Simulation summary

crystal & space group & system & functional & remark & highest spin moment of any atom [Bohr magnetons] & experiment \\
\hline
(11-20) rhombohedral La$_{2}$FeAlO$_{6}$ surface & R-3, #148 & 11.1 Å thick film & r2SCAN & not the ground state & 3.899 & - \\
GeCrTe3 & R-3 & - & r2SCAN+rVV10 & - & 3.264 & ordered moment = 3 μB (layered van der Waals crystal, ferromagnetic, single crystal, for Cr, 10 K, magnetization) \\
spinel zirconium(IV) nitride & - & aluminum incorporated on the zirconium sublattice (4-fold site), 16.7% Al-doped & PBE & - & 0.115 & - \\
CrAsS$_{4}$ & - & free-standing 2D crystal & PBEsol & not the ground state & 2.631 & - \\